crystal; symmetry; method; remark; atomic volume [Å³ per atom]; lab value
orthorhombic Au2CuAg5; Pmm2, #25; DFT-r2SCAN; -; 16.7; -
rhombohedral Pt5NiAl9; R3, #146; EAM (force field); -; 16.1; -
MnCu3Al4; P4/mmm; SevenNet-l3i5 (machine-learned potential); -; 13.3; -
MgCdPt4Ga2; Cmmm; DFT-r2SCAN; -; 15.4; -
hexagonal CdBaOS; P63mc, #186; DFT-PBEsol; -; 23.1; -
cubic Rh4Sc3YTe4; P-43m, #215; DFT-PBEsol; -; 20.8; -
tetragonal Co4Mn2SiGe; P4/mmm, #123; DFT-PBEsol; -; 11.0; -
hexagonal In2CoHf6; P-62m, #189; PET-OMat-S (machine-learned potential); -; 20.9; -
tetragonal Ga4Ru2CoFe; I4mm, #107; DFT-PBEsol; -; 12.5; -
orthorhombic TiSrO3; Amm2, #38; PET-MAD-S 1.6 (machine-learned potential); -; 11.9; TiSrO3 (Pm-3m): volume = 11.91 Å³/atom (diffraction)
tetragonal PdNiIr10; I4/mmm, #139; PET-OMat-S (machine-learned potential); -; 14.3; -
monoclinic BaS2; C2/c, #15; optB88-vdW; -; 30.3; volume = 29.04 Å³/atom (diffraction)
monoclinic Sc4Te3Se; C2/m, #12; DFT-PBEsol; -; 23.3; -
MnO; P42/mmc; DFT-r2SCAN; -; 11.7; MnO (Fm-3m): volume = 11.02 Å³/atom (diffraction)
orthorhombic SnZn2O4; Cmmm, #65; DFT-PBEsol; -; 11.8; -
ScInAl; P-6m2; DFT-r2SCAN; -; 20.3; -
monoclinic MgGe2O5; C2/c, #15; N12; -; 11.1; -
Sc2GeSe; P4/mmm; optB88-vdW; -; 20.7; -
NiIn2; Fm-3m; DFT-PBEsol; -; 19.2; -
tetragonal Au4Hf3; I4/mmm, #139; DFT-r2SCAN; doubtful; 18.9; -
tetragonal Al3Ni3PtCo; P4mm, #99; DFT-r2SCAN; -; 11.9; -
monoclinic ZrHfS3; C2/m, #12; DFT-r2SCAN; -; 20.1; -
trigonal InAlW2O8; P-3m1, #164; DFT-r2SCAN; -; 17.4; -
orthorhombic Pt4YGe; Pmma, #51; DFT-r2SCAN; -; 17.3; -
orthorhombic InKS; Cmcm, #63; DFT-PBEsol; -; 28.9; -
monoclinic Hf2TaS4Te2; Cm, #8; r²SCAN+D3(BJ); -; 24.1; -
monoclinic Al3Co3VNb2Li3; Cc, #9; DFT-HSE06; -; 12.7; -
monoclinic Lu3YCa2O8; Cm, #8; DFT-r2SCAN; -; 13.6; -
tetragonal PdPt5; P4/mmm, #123; EAM (force field); -; 15.0; -
orthorhombic AgCu3Pd10Mo2; Amm2, #38; EAM (force field); -; 14.9; -
MgZn2SSe2; Cm; DFT-HSE06; -; 23.0; -
trigonal WTaN; P31m, #157; r²SCAN+D3(BJ)-ATM; -; 12.7; -